Volume: theory against experiment

TmAu3Al7 (R-3c): calculated: r2SCAN 17.67 Å³/atom | lab: 17.56 Å³/atom (diffraction)
Zr2Te4O11Cl2 (P-1): calculated: r2SCAN+rVV10 16.79 Å³/atom | lab: 16.95 Å³/atom (100 K, diffraction)
EuAuGe (Imm2): calculated: r2SCAN 22.25 Å³/atom; PBE 22.66 Å³/atom | lab: 22.27 Å³/atom (diffraction)
K3NbO(HF2)F5 (C2/c): calculated: r2SCAN 15.99 Å³/atom | lab: 16.28 Å³/atom (diffraction)
CuSbS2 (Pnma): calculated: PBE+D3(BJ) 20.04 Å³/atom; HSE06 23.41 Å³/atom; HSE06+D3 19.7 Å³/atom; PBEsol 20 Å³/atom; HSEsol 20.13 Å³/atom; PET-OMat-S (machine-learned potential) 21.21 Å³/atom; r2SCAN 22.3 Å³/atom; PBE 23.61 Å³/atom | lab: 20.70 Å³/atom (diffraction)
C4H12N2O10P2V2 (P21/c): calculated: r2SCAN+U+rVV10 8.88 Å³/atom | lab: 9.08 Å³/atom (293 K, diffraction)
BaRh2B2 (I4/mmm): calculated: PET-OMat-S (machine-learned potential) 17.86 Å³/atom; r2SCANh 17.44 Å³/atom; r2SCAN+rVV10 17.26 Å³/atom; vdW-DF-cx 17 Å³/atom; LDA 16.59 Å³/atom; PBE 17.66 Å³/atom; PBEsol 16.98 Å³/atom; r2SCAN 17.49 Å³/atom | lab: 17.24 Å³/atom (diffraction)
C6H7Cl2N (P21/c): calculated: r2SCAN+rVV10 11.12 Å³/atom | lab: 11.51 Å³/atom (133 K, diffraction)
Tl3B3S10 (P-1): calculated: r2SCAN 22.53 Å³/atom | lab: 21.79 Å³/atom (diffraction)
Y2Zn17 (R-3m): calculated: r2SCAN 15.45 Å³/atom; LDA 14.02 Å³/atom; BEEF-vdW 16.44 Å³/atom; PBE 16.12 Å³/atom; PET-OMat-S (machine-learned potential) 16.12 Å³/atom; PBEsol 15.2 Å³/atom; optB86b-vdW 15.62 Å³/atom; AM05 14.68 Å³/atom | lab: 16.07 Å³/atom (diffraction)
ThP (Fm-3m): calculated: PBE 25.11 Å³/atom; r2SCAN 25.26 Å³/atom; r2SCAN+rVV10 25.06 Å³/atom; PBEsol 24.4 Å³/atom; the RPA on the volume (on r2SCAN's orbitals) 24.69 Å³/atom | lab: 24.80 Å³/atom (diffraction); 24.62 Å³/atom (diffraction); 24.69 Å³/atom (diffraction)
Pd3Pb2As (Cmc21): calculated: r2SCAN 20.15 Å³/atom | lab: 19.69 Å³/atom (diffraction)